At the DFT-r2SCAN level, barium zinc tungstate (Fm3̄m, cubic) shows a volume of 13.4 Å³/atom. Experiment gives Ba2ZnWO6 (Fm-3m) a volume of 13.37 Å³/atom (diffraction).

According to DFT-r2SCAN, orthorhombic lanthanum indate (Pnma, orthorhombic) has a unit-cell parameter a of 5.949 Å, a unit-cell edge length b of 8.250 Å and a unit cell dimension c of 5.733 Å. Experimentally, LaInO3 (Pnma) has a = 5.932, b = 8.214, c = 5.718 Å (powder XRD, on the paper's own axes).

At the r2SCAN+D3 level, tetragonal KO2 (I4/mmm) shows a theoretical bandgap of 0.00 eV.

At the DFT-r2SCAN level, sursassite Mn₂Al₃Si₃O₁₁(OH)₃ shows a unit-cell parameter a of 8.644 Å, a unit-cell edge length b of 5.746 Å, a unit cell dimension c of 9.684 Å and an angle between the a and c axes of 109.17 °.

According to r2SCAN+D3, spinel MnFe2O4 (Fd-3m) (remark: D3 may have made this false) has a unit-cell parameter a of 8.436 Å. Experiment gives it a = 8.5 Å (spinel, 293 K).

At the AM05 level, MgO (Fm-3m) shows a c33 of 284 GPa, a c44 of 144 GPa and a c66 of 144 GPa. Measurements on it find a C44 of 156 GPa (cubic, single crystal, 298 K).

According to r2SCAN+D3, beta-selenium tetrachloride has a volume of 26.8 Å³/atom. In the lab, SeCl4 (C2/c) shows a volume of 27.18 Å³/atom (diffraction).

At the r2SCAN+rVV10, corrected for spin-orbit coupling level, AuCd-type MoPt shows a formation enthalpy of -0.35 eV atom⁻¹.

According to r2SCAN, corrected for spin-orbit coupling, rhenium tetraboride (P6₃/mmc, hexagonal) has a formation enthalpy of -0.18 eV atom⁻¹.

At the HSE06, corrected for spin-orbit coupling level, orthorhombic lead hafnate (Pbam, orthorhombic) shows a formation enthalpy of -2.50 eV atom⁻¹.

At the DFT-HSE06 level, hexagonal niobium disilicide shows a volume of 14.4 Å³/atom. Experiment gives it a volume of 14.60 Å³/atom (diffraction).

According to LAK, A15 niobium-germanium has a volume of 17.7 Å³/atom. In the lab, it shows a volume of 17.25 Å³/atom (diffraction).